First-principles data

Sb2TeSe2 (R3m) / r²SCAN with independent particles and HSE06's gap, at long wavelengths / independent-particle birefringence Δn in the long-wavelength limit: 0.547 / n(0) (IPA): 5.98
Ga2 S2 Te1 (I4₁md, tetragonal) / r2SCAN / lattice thermal conductivity along the most conductive direction at 300 K (BTE, r2SCAN): 4.36 W/m·K
Nb1 Pd7 (Cmmm, orthorhombic) / r2SCAN / atomic volume: 15 Å³/atom
Ga3 N3 O1 Zn1 (Pmn2₁, orthorhombic) / r2SCAN / net spin moment: 0.0 μB per atom
As3 Cu1 Sn2 (Cc, monoclinic) / PBEsol / heat of formation: 0.0 eV atom⁻¹
In8 La2 Mg1 (P4/mmm, tetragonal) / r2SCAN / atomic volume: 27 Å³/atom
Sb1 Te1 (P3̄m1, trigonal), (0001) facet / r²SCAN+rVV10 / ionization energy: 4.5 eV
Cs2 F4 O1 Te1 (Cmcm, orthorhombic) / r²SCAN+rVV10 / D_calc: 4.81 g cm⁻³ / ΔE vs. competing phases: -40 meV per atom / E_coh per atom: 3.82 eV atom⁻¹
Rh2ZnH2 (I4/mmm) / Meep, on r²SCAN / photomask dense-line image contrast: 99.8 % / mask ΔBF between two pitches: 8.3 nm
ZrCu2Zn (Fm-3m) / linear response in PBEsol / electron-phonon mass enhancement parameter λ: 0.33
Sb2 Sn1 Te3 (P3m1, trigonal) / r2SCAN / shear modulus: 18 GPa / elastic modulus: 45 GPa
skutterudite CoSb₃, temperature: 300 / Boltzmann equation in PET-MAD, on a structure that the potential relaxed and DFT didn't / average κL at 300 K (MLIP, BTE): 11.39 W/m·K / maximum directional lattice thermal conductivity κ_lat at T = 300 K (BTE with MLIP force constants): 11.39 W/m·K / lowest principal lattice thermal conductivity (LTC) at 300 K from a phonon BTE calculation with a machine learning potential (MLP): 11.39 W/m·K / MLIP-based Boltzmann-transport lattice thermal conductivity anisotropy (highest/lowest direction) at 300 K: 1.00 / average isotopically pure lattice thermal conductivity at 300 K (BTE, machine-learning potential): 11.49 W/m·K / avg. phonon linewidth/frequency (300 K, BTE, ML potential): 0.43 %; vs expt.: thermal conductivity 10 W/(m K) (300 K)
Ba2 Pt3 (P3̄m1, trigonal), spin-orbit: if heavy / the Boltzmann equation for a metal (on r²SCAN's electron-phonon coupling, with PBEsol's spin-orbit correction) / intrinsic (phonon-limited) resistivity ρ at 300 K: 32.54 micro-ohm cm / phonon-limited resistivity at 300 K along the most conductive direction (r2SCAN, with any spin-orbit correction): 26.17 micro-ohm cm / ratio of worst-direction to best-direction resistivity in r2SCAN, after any SOC correction: 2.42 / r2SCAN electron mean free path at 300 K, including any spin-orbit correction: 10.2 nm / electron Drude lifetime τD at T = 300 K from r2SCAN, with spin–orbit correction if any: 16.2 fs / electrical resistivity of a square nanowire 8 nm wide at 300 K (r2SCAN, with any SOC correction): 48.2 micro-ohm cm
Al8 As7 Bi1 (F4̄3m, cubic) / DD-RSH-CAM with spin-orbit coupling / computed energy gap: 1.1 eV
Ba1 Os1 Si1 (P4/nmm, tetragonal) / r²SCAN, for the best-conducting or the mean polarisation (remark: above a zero of ε1 at 1.47 eV that is too damped to count) / lowest plasmon energy ħω_p (highest-conductivity or averaged polarization): 10.13 eV
N4 Y3 Zr2 (C2/m, monoclinic) / r2SCAN / heat of formation: -1.7 eV atom⁻¹
Cu3 Pd2 Tb1 (P6/mmm, hexagonal), (112̄0) facet / r2SCAN / workfunction: 4.1 eV
P2 Pr1 Zn2 (P3̄m1, trigonal) / linear response in r²SCAN / electron-phonon mass enhancement parameter λ: 0.48
SbSiTe3 (R-3) / Boltzmann equation in r²SCAN+rVV10 / Wigner coherence term as a fraction of the total lattice thermal conductivity at 300 K (r2SCAN, Boltzmann transport): 5.26 % / lattice thermal conductivity anisotropy ratio κ_max/κ_min at 300 K (BTE, r2SCAN): 3.55 / κ_lat along the lowest-conductivity axis (T = 300 K, BTE, r²SCAN): 0.74 W/m·K / average phonon linewidth-to-frequency ratio at 300 K from the Boltzmann transport equation with r2SCAN: 1.62 % / average lattice thermal conductivity at 300 K from the Boltzmann transport equation with r2SCAN: 2.00 W/m·K; vs expt.: thermal conductivity 1 W/(m K) (polycrystal, 310 K, less the electrons' part)
Heusler Co2MnSi (Fm-3m) / r2SCAN / D_calc: 7.66 g cm⁻³ / ΔE vs. competing phases: -122 meV per atom / E_coh per atom: 4.83 eV atom⁻¹ / total DOS at the Fermi energy: 0.28 per eV per atom
TmPdP (Pnma) / r²SCAN+rVV10 / bulk modulus K: 138 GPa
triclinic RuP₄ / HSE06 / computed energy gap: 1.9 eV; vs expt.: band gap 0.64 eV (h, triclinic, powder, 400 to 550 K, thermal gap, twice the resistivity activation energy, resistivity vs temperature)
S3 Sc4 (Cmmm, orthorhombic) / r²SCAN with the coupling to phonons / r2SCAN electronic specific heat coefficient γ, including any spin-orbit correction: 11.28 mJ/(mol K²)
ZnSiAsP (I212121) / r²SCAN+rVV10 / shear modulus: 54 GPa / elastic modulus: 134 GPa
O1 Ta6 (C2/m, monoclinic) / Ziman's formula (on r²SCAN's electron-phonon coupling, with PBEsol's spin-orbit correction) / d ln ρe-ph/dT at T = 300 K (r2SCAN, SOC-corrected where applicable): 0.365 % per K
MgGeO3 (Pbca) / HSE06 / computed energy gap: 5.0 eV; vs expt.: optical gap 5.68 eV (polycrystal, 295 K, diffuse reflectance)
Ca2Pd2In (C2/c) / phonons alone in r²SCAN, at 300 K / electron λ_mfp(300 K): 17.8 nm / phonon-limited electrical resistivity at 300 K (r2SCAN, including any spin-orbit correction): 20.05 micro-ohm cm
Mn2Ga5 (P4/mbm) / r2SCAN / shear modulus: 60 GPa / elastic modulus: 145 GPa
tetragonal SrMoO₄ / r²SCAN with the gap of HSE06, with independent particles / film extinction coefficient at 248 nm: 0.00 / Re(ñ) of the film at 248 nm: 2.45
As1 S6 Sb3 (Pmc2₁, orthorhombic) / r²SCAN with independent particles and HSE06's gap, at long wavelengths / independent-particle birefringence Δn in the long-wavelength limit: 0.688 / n(0) (IPA): 3.62
Al6 O11 Sr2 (Pnnm, orthorhombic) / r2SCAN / heat of formation: -3.3 eV atom⁻¹
Ge4 S6 Si1 (Cc, monoclinic) / r2SCAN / electronic contribution to the dielectric constant from r2SCAN: 7.43